Simulation summary

rhombohedral MgTaO in R-3m | r²SCAN | energy of formation: -1.7 eV per atom
orthorhombic AlGe4 in Cmcm | r²SCAN | energy of formation: 0.0 eV per atom
monoclinic PON in C2 | r²SCAN | energy of formation: -1.1 eV per atom [measured: PON (alloy, I-42d): formation enthalpy -371.7 kJ/mol, or -1.284 eV/atom (298 K, high-temperature solution calorimetry in sodium molybdate melt)]
orthorhombic MnB4O7 in Pmn21 | r2SCAN+U | energy of formation: -2.5 eV per atom
CaCrO3 in Pnma | r2SCAN+U | energy of formation: -2.6 eV per atom
trigonal CoPd2Au6Zn9 in P-31m | r²SCAN | energy of formation: -0.3 eV per atom
monoclinic Pt2CrTiO6 in Pm | r2SCAN+U | energy of formation: -1.8 eV per atom
triclinic Au2HfO5 in P1 | r²SCAN | energy of formation: -1.5 eV per atom
rhombohedral CuAgC in R3 | r²SCAN | energy of formation: 0.1 eV per atom
BaCo4O5 in I-4 | r²SCAN | energy of formation: -1.4 eV per atom
trigonal NbWCo2 in P-3 | r²SCAN | energy of formation: 0.0 eV per atom
orthorhombic Rb2CrSe2 in Immm | r2SCAN+rVV10 | energy of formation: -1.1 eV per atom
PtSc2S4 in P-1 | r2SCAN+rVV10 | energy of formation: -1.7 eV per atom
monoclinic Zn3CoTe5 in P21 | r2SCAN+rVV10 | energy of formation: -0.4 eV per atom
hexagonal Nb7Fe6B8 in P6/m | r²SCAN | energy of formation: -0.5 eV per atom
orthorhombic ZnAlGeN3 in Pna21 | r²SCAN | energy of formation: -0.8 eV per atom